Calculated properties

crystal & symmetry & system & measured & theory & volume [Å³ per atom] \\
\hline
hexagonal La2O3 & P-3m1, #164 & (10-10) biaxial strain, ε = +1.6% & unstrained La2O3 (Ia-3): volume = 18.62 Å³/atom (diffraction) & PET-OMat-S (machine-learned potential) & 17 \\
cubic Cs6OTe2 & Fm-3m, #225 & - & - & LAK & 44 \\